- orthorhombic HfWC2 (Pmm2, no. 25): r2SCAN volume 11.6 Å³/atom
- orthorhombic CoNiGeSi (Pmm2, no. 25): LDA volume 11.6 Å³/atom
- B2 MgLu (Pm-3m): r2SCAN volume 25.7 Å³/atom; vs expt.: volume 25.33 Å³/atom (diffraction)
- rhombohedral GeSc2SeTe3 (R3m, no. 160): rev-vdW-DF2 volume 28.0 Å³/atom
- LiPSe2 (C2/m): PBE volume 21.9 Å³/atom
- GeSi4C5 (I-4): PET-OMat-S (machine-learned potential) volume 10.8 Å³/atom
- orthorhombic TaNbCrN3 (Imm2, no. 44): PBEsol volume 9.9 Å³/atom
- cubic Sr2HfTiO6 (Fm-3m, no. 225): PBE volume 13.2 Å³/atom
- rhombohedral ordered Ga0.5In1.5O3 (R3, no. 146): SevenNet-0+D3(BJ) (machine-learned potential) volume 12.2 Å³/atom
- tetragonal ordered InSb0.5P0.5 (P4mm, no. 99): PBE+D3(BJ) volume 24.7 Å³/atom
- IrO2 (P42/mnm): rev-vdW-DF2 volume 10.7 Å³/atom; vs expt.: volume 10.68 Å³/atom (diffraction)
- HfSnO4 (Cmmm), +1.2% uniaxial strain along [100]: PET-OMAD-S (machine-learned potential) volume 12.4 Å³/atom
- tetragonal Na4Mn4PAs3 (P4mm, no. 99): SevenNet-l3i5 (machine-learned potential) (remark: doubtful: it relaxed to a cell whose proportions differ from the given one's by over 8%) volume 18.4 Å³/atom
- hexagonal Ca2SbBr (P-6m2, no. 187): PBE volume 38.7 Å³/atom
- orthorhombic Ta2WMoC4 (Amm2, no. 38), (010) plane strained biaxially by -3%: PET-OMat-S (machine-learned potential) volume 10.5 Å³/atom
- trigonal In5GaP6 (P3m1, no. 156): PET-OMat-S (machine-learned potential) volume 25.5 Å³/atom
- monoclinic Ge3S2Se (P2/m, no. 10): PBEsol volume 19.8 Å³/atom
- rhombohedral Bi2Sb2S3Te3 (R3m, no. 160), (001) plane strained biaxially by +2%: PBE+D3(BJ) volume 28.7 Å³/atom
- tetragonal NaBiTi2O6 (P4mm, no. 99), (001) plane strained biaxially by +1.5%: PW91 volume 12.7 Å³/atom
- orthorhombic SnPb3S4 (Cmmm, no. 65), P = 6 GPa: CHGNet 0.3.0 (machine-learned potential) volume 23.5 Å³/atom
- orthorhombic Mo5Ag2 (Fmmm, no. 69): PET-OMat-S (machine-learned potential) volume 16.3 Å³/atom
- cubic BaTiO3 (Pm-3m), at 4.5 GPa: rigid-ion Morse (force field) volume 12.5 Å³/atom; vs expt.: BaTiO3 (Pm-3m) at ambient pressure: volume 13.61 Å³/atom (diffraction)
- B2 TiRu (Pm-3m, no. 221): r2SCAN volume 14.4 Å³/atom; vs expt.: volume 14.47 Å³/atom (diffraction)
- orthorhombic TaNbO5 (Pmn21, no. 31), (001) plane strained biaxially by +2.4%: PET-MAD-S 1.6 (machine-learned potential) volume 14.3 Å³/atom
- trigonal GaAl5PAs5 (P3m1, no. 156), (0001) plane strained biaxially by -2.25%: SevenNet-l3i5 (machine-learned potential) volume 18.0 Å³/atom
- orthorhombic ordered InP0.25Sb0.75 (Pmm2, no. 25): MACE-MPA-0 (machine-learned potential) volume 33.4 Å³/atom
- orthorhombic GaNbO4 (Cmmm, no. 65): PET-OMat-S (machine-learned potential) volume 11.4 Å³/atom; vs expt.: GaNbO4 (C2): volume 12.59 Å³/atom (diffraction)
- hexagonal ordered TiSi0.5Ge0.5 (P-6m2, no. 187): r2SCAN volume 17.5 Å³/atom
- hexagonal SnC (P63mc, no. 186): PET-OMat-S (machine-learned potential) volume 16.4 Å³/atom
- orthorhombic PbTe (Cmcm, no. 63): GFN1-xTB (tight binding) volume 30.2 Å³/atom; vs expt.: PbTe (Fm-3m): volume 33.90 Å³/atom (diffraction)
- TaVCN (R3m): PBEsol volume 9.8 Å³/atom
- monoclinic HfIr2NiSi4 (Pm, no. 6), (010) plane strained biaxially by -1.6%: PBE volume 14.5 Å³/atom